Calculated properties

Cu3CdTi4O12 (space group No. 204) was studied in HSE06+D3, where its optical permittivity ε_opt equals 5.95.
A15 Nb3Sn (space group Pm-3n) was studied in vdW-DF2, where its cell parameter a equals 5.430 Å. As measured, it has a = 5.289 Å (beta-W type, polycrystal, X-ray diffraction).
Within vdW-DF-cx, lacunar spinel GaV4Se8 (space group F-43m) is found to have a net spin moment of 0.4 μB per atom. Experiment gives GaV4Se8 (rhombohedral distorted lacunar spinel, R3m) a saturation moment per atom of 0.06538 μB (1.8 K, SQUID magnetometry).
Within PBE0, Reuss's bound, as under hydrostatic pressure, GdFe3(BO3)4 (space group R32) is found to have a bulk modulus B of 174 GPa.
Within BEEF-vdW, fersmite (calcium metaniobate) is found to have a cell parameter a of 15.123 Å, a unit-cell parameter b of 5.948 Å and a c-axis lattice parameter of 5.264 Å. Experiment gives it a = 14.981, b = 5.749, c = 5.224 Å (powder, X-ray diffraction, on the paper's own axes).
Within r2SCANh, o-lithium tetrahydroborate is found to have a cell parameter a of 7.190 Å, a unit-cell parameter b of 4.368 Å and a c-axis lattice parameter of 6.538 Å.
Within r2SCAN+rVV10, spinel ZnCr2S4 (space group Fd-3m) is found to have a net spin moment of 0.9 μB per atom. In the lab, it shows a saturation moment per atom of 0.8571 μB (single crystal, in a saturating field, 1.5 K, pulsed-field magnetisation).
LiNiPO4 (space group Pnma) was studied in HSEsol, where its V/N equals 10 Å3/atom. Measurements on it find a volume of 9.81 Å³/atom (diffraction).
Within HSE06+D3, NaCl-type lanthanum antimonide is found to have a V/N of 33 Å3/atom. As measured, it has a volume of 34.17 Å³/atom (diffraction).
Within PBE+D3, zinc-blende AlP (space group F-43m) is found to have a compressional wave velocity v_p of 7.98 km s⁻¹, a transverse speed of sound of 4.45 km s⁻¹ and a Debye temperature (Θ_D) of 537 K. Experiment gives it a Debye temperature of 687 K (300 K).
ulexite (NaCaB5O6(OH)6·5H2O) was studied in HSE06+D3, where its G (polycrystalline average) equals 20.2 GPa, its Young's modulus (isotropic average) equals 52.0 GPa, its ν (polycrystalline) equals 0.288, its elastic stiffness coefficient c11 equals 84.5 GPa, its elastic stiffness coefficient c12 equals 19.6 GPa and its elastic stiffness coefficient c13 equals 21.0 GPa.
Within HSE06 with spin-orbit coupling, Na3Sn2ClF6 (space group R-3c) (on the r2SCAN structure) is found to have a computed band gap of 4.2 eV. Experiment gives it an optical gap of 3.88 eV (UV-vis-NIR diffuse reflectance edge).
β-silver(I) molybdate was studied in r2SCAN0, where its total (electronic + ionic) dielectric constant equals 10. In the lab, it shows a static permittivity of 8.08 (ceramic, microwave frequency, sintered at 450 °C).
Within r2SCANh, YTe3 (space group Cmcm) is found to have a formation energy of -1.1 eV/atom.
EuCdGeSe4 (space group No. 40) was studied in r2SCAN+rVV10, where its cohesive energy E_coh equals 3.69 eV/atom.
Within HSE06, CsCl-type cesium iodide is found to have a V/N of 50 Å3/atom. When it is measured, the volume is 47.62 Å³/atom (diffraction).
ZrPt (space group Cmcm) was studied in vdW-DF2, where its cell parameter a equals 3.574 Å, its unit-cell parameter b equals 10.671 Å and its c-axis lattice parameter equals 4.379 Å.
Within HSE06, Rh2TiSn (space group No. 139) is found to have a formation energy of -1.0 eV/atom.
bismuth thiophosphate (space group No. 73) was studied in PBE+D3, where its computed band gap equals 1.4 eV.
Within r2SCAN, tricobalt tetroxide (space group No. 227) is found to have a cell parameter a of 8.045 Å. In the lab, Co3O4 (Fd-3m) shows a = 8.08 Å (spinel).
Within PBE+D3, TmFeO3 (space group Pnma) is found to have an optical permittivity ε_opt of 12.9.
Within optB86b-vdW, PrNi (space group No. 63) is found to have a formation energy of -0.3 eV/atom. As measured, it has a formation enthalpy of -56.2 kJ/mol (by direct synthesis calorimetry).
Tl2TeI6 (space group P21/c) was studied in HSE06+D3, where its computed smallest direct gap equals 2.18 eV. Measurements on it find an optical gap of 1.47 eV (optical).
cubic perovskite potassium manganese trifluoride was studied in optB88-vdW, where its V/N equals 15 Å3/atom. Experiment gives it a volume of 14.70 Å³/atom (298 K, diffraction).
Within LDA, CaC2-type barium peroxide is found to have a total (electronic + ionic) dielectric constant of 14. When it is measured, the static permittivity is 10.7 (C11, at 2 MHz).
Within r2SCAN+rVV10, Hg3AsS4Cl (space group No. 186) is found to have a V/N of 24 Å3/atom.
Na3Li(SO4)2·6H2O (space group R3c) was studied in optB88-vdW, where its bulk modulus B equals 34 GPa.
bismuthinite (bismuth(III) sulfide) (space group No. 62) was studied in PBE0, where its elastic stiffness coefficient c33 equals 54.1 GPa, its elastic stiffness coefficient c44 equals 28.5 GPa and its elastic stiffness coefficient c66 equals 1.5 GPa.
Within PBE, Cs2Hg3I8 (space group No. 8) (remark: it relaxed far from the starting structure) is found to have a computed smallest direct gap of 1.80 eV.
Within PBE, MnI2 (space group P-3m1) is found to have a formation energy of -0.4 eV/atom. In experiments on it, the formation enthalpy is -59.3 kcal/mol (298 K).
ferric oxychloride (space group No. 59) was studied in r2SCAN0, where its cell parameter a equals 3.297 Å, its unit-cell parameter b equals 3.765 Å and its c-axis lattice parameter equals 8.192 Å. In experiments on it, a = 3.302, b = 3.78, c = 7.917 Å (diffraction, on the paper's own axes).
Within rev-vdW-DF2, orthorhombic gadolinium scandate is found to have a computed smallest direct gap of 3.29 eV.